Compound; Space group; Case; Functional; Result; measured
monoclinic ZrO2; P2_1/c, #14; +4.5% shear strain between [100] and [010]; HSE06; "calculated smallest direct gap 5.348 eV; energy relative to the unstrained cell 9.739 meV/atom; shear stress 5.869 GPa"; unstrained ZrO2 (monoclinic, P21/c): smallest direct gap = 5.3 eV (electron energy loss spectroscopy)
Ga3BiTe2; I4/mmm, #139; -; AM05; density of states within about 0.2 eV of the Fermi level 0.361 states/eV per atom; -